DFT results

Se2Br (Cm) by HSE => calculated Eg 2.44 eV
Cs2TlBi (Fm-3m) by HSE => calculated Eg 0.44 eV
SrIn2P2 (P6_3/mmc) by GW (G₀W₀@r²SCAN) => calculated Eg 1.04 eV
Ba2SbO4 (I4/mmm) by r²SCAN+rVV10 => calculated Eg 0.00 eV
SbSeBr (Pnma) by r²SCAN+rVV10 => calculated Eg 1.53 eV [observed: band gap = 1.84 eV (SbSI type)]
GaBN2 (I-42d) by GGA-PBE => calculated Eg 3.03 eV
MnZnSb (P2_1/m) by r²SCAN+rVV10 => calculated Eg 0.00 eV
K2CuF4 (I4/mmm) by HSE => calculated Eg 2.77 eV
RbSc2SbSe5 (P2_1/m) by HSE => calculated Eg 1.80 eV
La2Zn3Al (P6/mmm) by r²SCAN => calculated Eg 0.00 eV
half-Heusler VRuSb by HSE => calculated Eg 1.16 eV
MgCr2VS6 (R-3) by r²SCAN+rVV10 => calculated Eg 0.00 eV
YNbB4 (Cmmm) by GGA-PBE => calculated Eg 0.00 eV
Tl2HgSnSe4 (I-42m) by HSE => calculated Eg 1.13 eV [observed: band gap = 1.26 eV]
IO2 (P2_1/c) by HSE => calculated Eg 2.53 eV
SiAs2S5 (C2), start: r²SCAN by GW (G₀W₀@r²SCAN) => calculated Eg 3.99 eV
MgHfF6 (Fm-3m) by HSE => calculated Eg 9.73 eV
NaH2BCO5 (P2_1) by HSE => calculated Eg 7.71 eV
NaUO3 (Im-3) by r²SCAN => calculated Eg 1.63 eV
HfSe3 (P2_1/m) by r²SCAN+D3 => calculated Eg 0.53 eV [observed: optical gap = 1.02 eV (ZrSe3 type, diffuse reflectance spectroscopy)]
WRuB2 (Imm2) by r²SCAN => calculated Eg 0.00 eV
K2Li2TiSe4 (I-42m) by HSEsol => calculated Eg 3.25 eV
Cu2Al3AsSe4 (I-4m2) by HSE => calculated Eg 1.82 eV
CsLi3Hg2S4 (I-4m2) by HSE => calculated Eg 2.25 eV
BaBeSi2Te6 (P1) by HSE => calculated Eg 1.90 eV
rock-salt YS by r²SCAN+D4 => calculated Eg 0.00 eV [observed: band gap = 0 eV (a metal, no gap)]
Fr2Rb2OBr2 (I4/mmm) by r²SCAN+rVV10 => calculated Eg 0.94 eV
Cd2Co3O8 (P-1) by r²SCAN+U => calculated Eg 1.24 eV
WICl2 (Cmcm) by r²SCAN+U+rVV10 => calculated Eg 2.87 eV
Nd2O2(CN2) (P-3m1) by r²SCAN+rVV10 (remark: 4f levels left out) => calculated Eg 4.00 eV
delta-AlO(OH) (Pmn2_1) by HSE => calculated Eg 7.87 eV
CsTlO2 (R-3m) by r²SCAN => calculated Eg 1.40 eV